Compound, Space group, Case, observed, Functional, Remark, Result
rutile SnO2, P42/mnm, at 1.5 GPa, "SnO2 (rutile, P42/mnm) at ambient pressure: band gap = 3.8 eV (powder, UV-vis-NIR diffuse reflectance)", PBE, -, calculated band gap 1.06 eV
ordered Ga0.5Al0.5N, #156, biaxially strained by +2.4% in the (0001) plane, -, GW (G0W0@PBE), -, calculated minimum direct band gap 3.923 eV
ordered Ta0.5Nb0.5Mo, #10, -, -, r²SCAN, -, ΔHf -0.09 eV atom⁻¹
TiSi2C3, I-4m2, -0.5% biaxial strain in the (001) plane, -, PBEsol, without LO-TO splitting, highest optical phonon frequency at Γ 830 1/cm
beta-elemental tin, #141, -, -, r²SCAN, -, mean density of states in a window of roughly ±0.2 eV centred on EF 0.443 states/eV per atom; mean magnitude of the group velocity on the Fermi surface 13.38 10⁵ m/s; directionally averaged bare plasma frequency 9.095 eV; intraband plasma energy for polarisation parallel to the basal plane 9.364 eV; Drude plasma frequency for light polarized along c 8.531 eV; ρ × λ (directional average) 8.599 10⁻¹⁶ Ω m²
Al2RhTi, #123, -, -, PW91, -, lowest optical phonon frequency at Γ (imaginary shown as negative) 137.6 1/cm
antifluorite Rb2S, Fm-3m, "+2.4% biaxial strain in the (110) plane, other dimensions held", -, PET-OMat-S (machine-learned potential), -, strain energy 4.998 meV/atom; average in-plane stress (tensile positive) 0.776 GPa
HfGeN2, #187, -, -, PBEsol, doubtful, mean density of states in a window of roughly ±0.2 eV centred on EF 0.250 states/eV per atom; mean magnitude of the group velocity on the Fermi surface 2.320 10⁵ m/s
Mo3Si, Pm-3n, on the lattice of V3Si, -, PBE, -, mean density of states in a window of roughly ±0.2 eV centred on EF 0.448 states/eV per atom
TaMoN2, P-6m2, -, -, PET-OMat-S (machine-learned potential), -, "elastic modulus C44 162.0 GPa; ν_VRH 0.278; polycrystalline longitudinal elastic wave velocity vl 7.068 km/s; speed of sound (shear waves, polycrystal) 3.918 km/s; Debye temperature ΘD from the average sound velocity 592.3 K"
rock-salt SrTe, Fm-3m, -3% uniaxial strain along [001], unstrained SrTe (Fm-3m): smallest direct gap = 3.6 eV (optical spectroscopy), GW (G0W0@PBE), -, calculated minimum direct band gap 3.392 eV
Al2InPAs2, #119, -, -, PBEsol+D3(BJ), -, volume per atom 23.0 Å^3/atom
AlNbN2, #156, -, -, PBEsol, -, volume per atom 11.9 Å^3/atom
ordered Nb0.75Ta0.25N, #187, -, -, r²SCAN, without LO-TO splitting, highest optical phonon frequency at Γ 674 1/cm
In4Sb3P, P-43m, -, -, SCAN, -, ΔHf -0.18 eV atom⁻¹
Ag7Li, #225, -, -, AM05, -, mean density of states in a window of roughly ±0.2 eV centred on EF 0.287 states/eV per atom; G_VRH 37.44 GPa; E_Hill 99.77 GPa; elastic modulus C11 122.5 GPa; elastic modulus C12 87.61 GPa; elastic modulus C44 62.03 GPa
rock salt strontium monoselenide, #225, at a pressure of 8 GPa, SrSe (Fm-3m) at ambient pressure: volume = 30.23 Å³/atom (diffraction), PBEsol, -, volume per atom 26.0 Å^3/atom
AlB2 (aluminium diboride), #191, -, -, r²SCAN, -, volume per atom 8.4 Å^3/atom
ordered Ba0.25Sr0.75F2, #221, -, -, GLLB-SC, -, hole conductivity effective mass (directional harmonic mean) 2.775 m_0
TaWTiRu, F-43m, on the lattice of TaWMoRu, -, PBE, -, mean density of states in a window of roughly ±0.2 eV centred on EF 0.555 states/eV per atom; mean magnitude of the group velocity on the Fermi surface 4.637 10⁵ m/s
kotulskite (PdTe), P63/mmc, at 2 GPa, PdTe (P63/mmc) at ambient pressure: volume = 21.17 Å³/atom (diffraction), PET-OMAD-S (machine-learned potential), -, volume per atom 20.8 Å^3/atom
ZnK4As2, #166, -, -, TASK, doubtful, hole conductivity effective mass (directional harmonic mean) 3.356 m_0
ZrIr2Zn, Fm-3m, -, -, PET-OMAD-S (machine-learned potential), -, bulk modulus K 212 GPa
ZnSe (zinc monoselenide), -, -, "hole mass = 0.6 m_e (density-of-states), shear modulus = 29.1 GPa, Young's modulus = 70.3 GPa, C11 = 90 GPa (zincblende, 298 K), C12 = 50.6 GPa (295 K, ultrasonic pulse echo)", LDA, -, hole conductivity effective mass (directional harmonic mean) 0.210 m_0; G_VRH 30.95 GPa; E_Hill 81.18 GPa; elastic modulus C11 97.29 GPa; elastic modulus C12 59.03 GPa